Bi$_4$Te$_3$SeS$_2$ in No. 8
functional: r²SCAN+D3(BJ)
volume per atom: 30.9 Å3/atom

SrSeO4 in Cmcm
functional: MACE-MPA-0 (machine-learned potential)
volume per atom: 16.5 Å3/atom
expt.: SrSeO4 (P21/c): volume = 14.52 Å³/atom (diffraction)

Cu$_3$NiV$_4$O$_{14}$ in No. 1
functional: HSE06
volume per atom: 13.4 Å3/atom

Nb$_2$Ru$_2$CN in No. 74
functional: r²SCAN+SOC
volume per atom: 12.1 Å3/atom

Ti$_3$Pt$_2$NiGe$_3$ in No. 44
functional: r²SCAN
volume per atom: 16.6 Å3/atom

CaCd$_2$SbBr$_3$ in No. 123
functional: LDA
volume per atom: 28.0 Å3/atom

Rb$_2$Cu$_2$Mn$_2$TeS$_3$ in No. 5
functional: r²SCAN
remark: not the ground state
volume per atom: 23.9 Å3/atom

Hf$_2$Ru in No. 123
functional: PBEsol
volume per atom: 18.1 Å3/atom

Rb₂TlFeO₄ in I4̄, no. 82
functional: PBEsol
remark: not the ground state
volume per atom: 18.3 Å3/atom

NiPd$_3$Al$_4$Pb$_4$ in No. 215
functional: PET-OMat-S (machine-learned potential)
volume per atom: 21.0 Å3/atom

La5Ag4Zn in P4/mmm
functional: MACE-MPA-0 (machine-learned potential)
volume per atom: 27.9 Å3/atom

Cu$_2$CdSiS$_4$ in No. 31
functional: PBEsol
volume per atom: 18.7 Å3/atom
expt.: volume = 19.24 Å³/atom (diffraction)

W2Co4NiPt in Cmmm
functional: PBEsol
volume per atom: 11.9 Å3/atom

WMoCrC$_3$ in No. 38
functional: SevenNet-l3i5 (machine-learned potential)
volume per atom: 9.9 Å3/atom

zircon-type YbAsO$_4$
functional: MACE-MPA-0 (machine-learned potential)
volume per atom: 14.2 Å3/atom
expt.: volume = 12.64 Å³/atom (293 K, diffraction)

YFeRuAsP in No. 5
functional: MACE-MPA-0 (machine-learned potential)
volume per atom: 15.8 Å3/atom